Compound & Symmetry & System & experimental value & Functional & Volume [Å^3/atom] \\
\hline
hexagonal lanthanum trichloride & - & biaxial ε∥ = -2.4%, (0001) plane & - & CHGNet 0.3.0 (machine-learned potential) & 26.9 \\
AlB2-type vanadium diboride & - & [1-100] axis strained uniaxially by -0.8% & unstrained VB2 (P6/mmm): volume 7.82 Å³/atom (diffraction) & PBE & 7.8 \\
LuGaSn & Imma & at 4.5 GPa & - & PBE+D3(BJ) & 21.1 \\
WTiO4 & Pmn21 & +2% biaxial strain in the (001) plane & - & PBEsol & 10.9 \\
ordered AlAs₀.₅Sb₀.₅ & P3m1, #156 & - & - & SCAN & 25.9 \\
PbCdS₂ & P4/mmm, #123 & - & - & MACE-MPA-0 (machine-learned potential) & 24.1 \\
ordered Hf₀.₅Ti₀.₅Si₂ & F222, #22 & - & - & PET-OMat-S (machine-learned potential) & 15.3 \\
Al₃FeCo₂Ni₂ & I4mm, #107 & [100] axis strained uniaxially by +1.6% & - & PBEsol & 11.5 \\
ZrSi₂N₄ & Cc, #9 & - & - & GFN1-xTB (tight binding) & 11.7 \\
ordered CuGa₀.₅Al₀.₅O₂ & C2/m, #12 & - & - & PBE & 10.9 \\
PdPt₃Ge₄ & Pm, #6 & biaxial ε∥ = +2.25%, (010) plane & - & PBE & 17.1 \\
HfZr₂Ni₃Al₃ & Amm2, #38 & biaxial ε∥ = +1.5%, (001) plane & - & PBE & 16.2 \\
β-stannous selenide & - & [100] axis strained uniaxially by -3% & unstrained SnSe (Fm-3m): volume 27.27 Å³/atom (diffraction) & LDA & 25.2 \\
Sn7Si5 & P3m1 & -1.2% uniaxial strain along [11-20] & - & SevenNet-l3i5 (machine-learned potential) & 28.8 \\
CsAuCuCl3 & Ama2 & +1.6% uniaxial strain along [100] & - & PBE & 32.3 \\
Hf₂TiS₃Se₃ & Cm, #8 & biaxial ε∥ = +1.5%, (001) plane & - & PET-MAD-S 1.6+D3(BJ) (machine-learned potential) & 23.1 \\